Calculated properties

Task: estimate the HSE12s result for a (010) film of Ga2CoMg (~7 Å thick, indexed on the ordered crystal's axes, outermost Ga replaced by In).
Answer: calculated VBM–CBM gap 0.0 eV

Experimentally, bulk PdScSi (Pnma) has a band gap of 0 eV (a metal, no gap).
Task: estimate the HSE result for the PdScSi(001) surface in Pnma, No. 62 (3.7-Å-thick slab).
Answer: calculated VBM–CBM gap 0.0 eV

Q: What does HSEsol give for CdNa2SiS4 in I-42m, No. 121?
A: The calculated VBM–CBM gap is 3.6 eV.

Task: estimate the HISS result for a (001) film of AgRu5Y6 (~7 Å thick ({110} of the parent cubic lattice), outermost Ru replaced by Os).
Answer: calculated VBM–CBM gap 0.0 eV

Experimentally, bulk MgTiO3 (R-3) has a band gap of 3.7 eV (298 K).
Q: What does HISS give for the (11-20) surface of LiNbO3-type MgTiO3 in R3c (5.1 Å film)?
A: The calculated VBM–CBM gap is 5.8 eV.

Task: estimate the HSE03 result for Ni3Fe3Mn2 in P4mm, No. 99.
Answer: calculated VBM–CBM gap 0.0 eV

In experiments on TiSi2 (Fddd), the band gap is 0 eV (a metal, no gap).
Task: estimate the HISS result for hexagonal C40 TiSi2.
Answer: calculated VBM–CBM gap 0.0 eV

Task: estimate the HSEsol result for Sc2SbS in R3m, No. 160.
Answer: calculated VBM–CBM gap 0.0 eV